r2SCAN+DMFT at 600 K with a fixed double counting, paramagnetic predicts that Fe13Ga3 (space group Amm2) has a paramagnet's gap by DMFT of 0.0 eV, a largest instantaneous local moment along one axis by DMFT of 2.58 μB and a paramagnet's largest lasting local moment along one axis by DMFT of 2.27 μB.

r2SCAN+U predicts that Cs₂MoF₆ (space group P3̄m1) has a formation energy of -3.01 eV/atom.

r²SCAN gives KO2 (space group Immm) (remark: the magnetic order is undecided) a largest atomic moment of 0.32 μB, a magnetisation of 0.23 T and a lead of parallel spins over the best other order of 3.2 meV per magnetic atom.

r²SCAN gives a (131) slab of ThCo₂Ni₃ (space group Cmmm) a work function of 3.93 eV.

r²SCAN gives Sr₆ScAl(BO₃)₆ (space group R3̄) a shear modulus of 55 GPa and a Young's modulus of 139 GPa.

r²SCAN gives KCo₂Se₂ (space group I4/mmm) (non-spin-polarized) a density of 5.49 g/cm³, a cohesive energy of 3.50 eV/atom and a states at Fermi level of 0.65 per eV per atom.

derived from diffusion Monte Carlo on cohesion (with LDA's fixed nodes) and from the RPA on formation and cohesion (on r2SCAN's orbitals) predicts that Al₅Sb₃Te₃ (space group Pmm2) has a shortfall of the RPA's cohesive energy of 0.14 eV per atom.

r²SCAN predicts that orthorhombic palladium monosilicide has a shear modulus of 67 GPa and a Young's modulus of 178 GPa.

r²SCAN predicts that a (001) slab of NaTa₃N₅ (space group Cmcm) has a surface energy of 1.30 J/m2.

r²SCAN predicts that Al₇BN₈ (space group Cm) has a density of 3.30 g/cm³, an energy above competing phases of 136 meV/atom and a cohesive energy of 5.82 eV/atom.

r²SCAN predicts that hausmannite (manganese(II,III) oxide) has a magnetic moment of 0.00 μB/atom. When it is measured, the saturation moment per atom is 0.267 μB (in a field of 10 kOe).

r2SCAN+rVV10 gives K₃GeTe₃ (space group C2/c) a volume of 36.7 Å³/atom. In the lab, it shows a volume of 37.66 Å³/atom (diffraction).

the RPA on formation and cohesion (on r2SCAN's orbitals) predicts that α-lanthanum dicarbide has a formation energy by the RPA of -0.28 eV per atom. Measurements on LaC2 (I4/mmm) find a formation enthalpy of -17 kcal/mol (298 K).

r2SCAN+rVV10 predicts that BaCdS₂ (space group Pnma) has a volume of 26.3 Å³/atom. As measured, it has a volume of 26.38 Å³/atom (diffraction).

r2SCAN+rVV10 predicts that BaTi(PO₄)₂ (space group C2/m) has a formation energy of -3.01 eV/atom.

r²SCAN gives the (011) surface of Pr3OsSi (space group Fmmm) a surface energy of 0.77 J/m2.